First-principles data

Task: estimate the SevenNet-0 (machine-learned potential) result for ZnV2O6 (C2/m) (+0.8% biaxial strain in the (100) plane).
Answer: elastic strain energy 0.938 meV per atom and average in-plane stress (tensile positive) 1.409 GPa

Q: What does r2SCAN give for LaTaN2O (Fmmm) (uniaxially strained by +2% along [010]) (remark: doubtful)?
A: The electron effective mass is 0.38 m_0.

Q: What does PBE+D3 give for Sb3B5N8 (P3m1)?
A: The average DOS within approximately ±0.4 eV of the Fermi level is 0.101 states/eV per atom.

In experiments on Zr2SC (P63/mmc), the density is 6.2 g/cm³ and a = 3.4, c = 12.11 Å (hexagonal).
Task: estimate the PBEsol result for Zr2SC MAX phase.
Answer: mass density 6.280 g/cm³, mean nearest-neighbor separation 2.392 Å, lattice constant a 3.382 Å, unit cell dimension c 12.09 Å and ⟨dNN⟩ (Zr site, 3-fold coordination) 2.305 Å

Q: What does PET-OMAD-S (machine-learned potential) give for InB3Al2N6 (P3m1)?
A: The modulus of rigidity (Hill average) is 108.1 GPa, the Young's modulus E in the Hill approximation is 279.4 GPa, the C11 is 330.7 GPa, the C12 is 177.6 GPa, the C13 is 104.8 GPa and the C33 is 617.4 GPa.

In the lab, Fe3Pt (Pm-3m) shows an ordered moment of 2.7 μB (for Fe).
Task: estimate the RPBE result for L12 Fe3Pt (Pm-3m).
Answer: average DOS within approximately ±0.2 eV of the Fermi level 1.091 states/eV per atom, average vF 2.910 10⁵ m/s, spin polarisation in the vicinity of the Fermi level -66.15 % and maximum local spin moment 2.748 Bohr magnetons

Task: estimate the LDA result for SnZrO3 (Pm-3m).
Answer: atomic volume 13.8 A^3/atom

Task: estimate the SevenNet-0 (machine-learned potential) result for Na3ScI6 (Fm-3m).
Answer: formation energy per atom -1.23 eV atom⁻¹

When ScAlO3 (Pnma) at ambient pressure is measured, the volume is 9.30 Å³/atom (293 K, diffraction).
Task: estimate the r2SCAN result for ScAlO3 (C2/c) (at 4 GPa).
Answer: atomic volume 9.2 A^3/atom

Task: estimate the LDA result for MgSn3O4 (P4mm).
Answer: harmonic average of the effective mass of holes over crystal directions 1.003 m_0

Task: estimate the PBE+D3(BJ) result for InTaS2Se2 (Pm) (ε_biax = +1% in the (100) plane).
Answer: frequency of the lowest Γ-point optical mode (negative values denote imaginary frequencies) -80.02 1/cm

Task: estimate the PBEsol+D3 result for ordered Cd0.5Zn0.5Se (R3m).
Answer: C33 103.1 GPa, C44 13.26 GPa, Hill-averaged Poisson ratio 0.380, vL (polycrystal) 3.907 km s⁻¹, transverse elastic wave velocity in the polycrystal 1.722 km s⁻¹ and θD from the mean sound velocity 198.2 K

Task: estimate the r2SCAN result for ordered SrHf0.5Zr0.5O3 (Pmm2) (at p = 12 GPa) (remark: doubtful).
Answer: harmonic average of the effective mass of holes over crystal directions 1.205 m_0

Task: estimate the r2SCAN result for ordered Si0.5Ge0.25Sn0.25 (P3m1) (ε_biax = +3% in the (0001) plane).
Answer: atomic volume 25.5 A^3/atom

Task: estimate the PBEsol result for PtAuCu2Zn4 (Pmmm).
Answer: formation energy per atom -0.23 eV atom⁻¹

Q: What does vdW-DF give for ordered Sn0.5Si0.5O2 (Cmmm)?
A: The formation energy per atom is -2.09 eV atom⁻¹.

Task: estimate the PBEsol result for an atomically thin sheet of GeSSe.
Answer: frequency of the lowest Γ-point optical mode (negative values denote imaginary frequencies) 120.2 1/cm

Q: What does r2SCAN+D4 give for zinc-blende AlAs (uniaxially strained by -3% along [111])?
A: The elastic strain energy is 9.127 meV per atom and the uniaxial stress σ (positive in tension) is -4.266 GPa.

Q: What does PET-OMat-S (machine-learned potential) give for RuCoSi4 (R-3m)?
A: The B0 is 159 GPa.

Q: What does PET-OMat-S (machine-learned potential) give for ErMg2 (P63/mmc)?
A: The formation energy per atom is -0.04 eV atom⁻¹.

Task: estimate the MACE-MPA-0 (machine-learned potential) result for ordered Y2Mg0.5Zn0.5S4 (F-43m) (uniaxially strained by -0.75% along [111]).
Answer: atomic volume 24.4 A^3/atom

Task: estimate the PBEsol result for Ba2LaTaO6 (C2/m) (ε_biax = +1% in the (001) plane).
Answer: lattice constant a 10.59 Å, b-axis length 6.123 Å, unit cell dimension c 6.131 Å, mass density 7.103 g/cm³, mean nearest-neighbor separation 2.177 Å and shortest Ta–neighbor distance in the first coordination shell 2.005 Å

Task: estimate the LDA result for Heusler TiCo2Mn (Fm-3m) (+2.4% shear strain between [110] and [001]).
Answer: magnetization M 1.25 μB per atom

Task: estimate the PBE result for SnHfSiO6 (P2) (ε_biax = -2% in the (001) plane).
Answer: maximum first-shell Hf–neighbour separation r_max 1.938 Å and out-of-plane strain ε⊥ for the (001) orientation 2.275 %

Task: estimate the PBEsol result for HfSn3S8 (P4/mmm) (at p = 5 GPa).
Answer: atomic volume 19.9 A^3/atom

When WO3 (P21/c) is measured, the band gap is 2.8 eV (n-type).
Q: What does PBEsol give for WO3 (P4/nmm) (-1% biaxial strain in the (001) plane)?
A: The theoretical E_gap is 0.55 eV.

Task: estimate the PBE result for AlSc3O6 (R3).
Answer: theoretical smallest valence-to-conduction band gap at the same k-point 4.453 eV

Measurements on CdSe (P63mc) find a volume of 28.05 Å³/atom (diffraction).
Q: What does r2SCAN give for wurtzite CdSe (P6_3mc)?
A: The atomic volume is 28.8 A^3/atom.

Task: estimate the PET-OMAD-S (machine-learned potential) result for Hf2Ti2C3N (R3m) (uniaxially strained by -1.6% along [1-100]).
Answer: atomic volume 10.8 A^3/atom

Task: estimate the PBE result for Sr2GeMnO6 (P-3m1) (remark: not the ground state).
Answer: maximum local spin moment 2.794 Bohr magnetons

Task: estimate the PBE+U result for Co3Al2VO8 (R-3m).
Answer: magnetization M 0.71 μB per atom

Q: What does HSE06 give for TiRuTe (F-43m) (on the lattice of TiFeTe)?
A: The theoretical smallest valence-to-conduction band gap at the same k-point is 2.522 eV.